Simulation summary

- trigonal selenium, +1.6% [11-20] uniaxial strain: PET-MAD-S 1.6+D3(BJ) (machine-learned potential) (remark: doubtful: it relaxed to a cell whose proportions differ from the given one's by over 8%) strain energy 0.160 meV/atom, uniaxial stress (+ tensile, − compressive) 0.115 GPa
- MoSSe in P-3m1, no. 164, -4.5% biaxial strain parallel to (0001): PBE+D3(BJ) strain energy 65.06 meV/atom, avg. in-plane stress (+ = tension) -13.34 GPa
- barium indium tantalate in Fm-3m, no. 225: DFT-PBEsol heat of formation -2.81 eV/atom
- PtPdGeSi in Cc, no. 9: DFT-PBEsol heat of formation -0.60 eV/atom
- cubic potassium bismuthide: DFT-PBEsol density 3.465 g cm⁻³, mean distance to the closest neighbouring atom 3.703 Å, cell length a 8.552 Å, mean bond length between the K site and its 8 nearest neighbours 3.703 Å [experimental value: a = 8.805 Å (BiF3 type, high-temperature phase, above 673 K); K3Bi (P63/mmc): density = 2.98 g/cm³]
- half-Heusler HfCoBi in F-43m, no. 216: DFT-PBEsol softest optical mode frequency at q = 0 (negative if unstable) 151.1 cm⁻¹, one-third of the trace of the high-frequency dielectric tensor 19.76, direction-averaged n(0) 4.445, refractive index difference n$_e$ − n$_o$ 0.000
- cubic scandium nitride, +3% biaxial strain parallel to (111): PET-MAD-S 1.6 (machine-learned potential) (remark: without LO-TO splitting) highest-frequency Γ mode without LO–TO splitting 317 cm⁻¹ [experimental value: ScN (Fm-3m): highest zone-centre phonon = 340.7 cm⁻¹ (film, spectroscopic ellipsometry)]
- WMoSe2Te2 in P-6m2: DFT-PBE direction-averaged hole mass m$_h$ (harmonic mean) 0.615 m0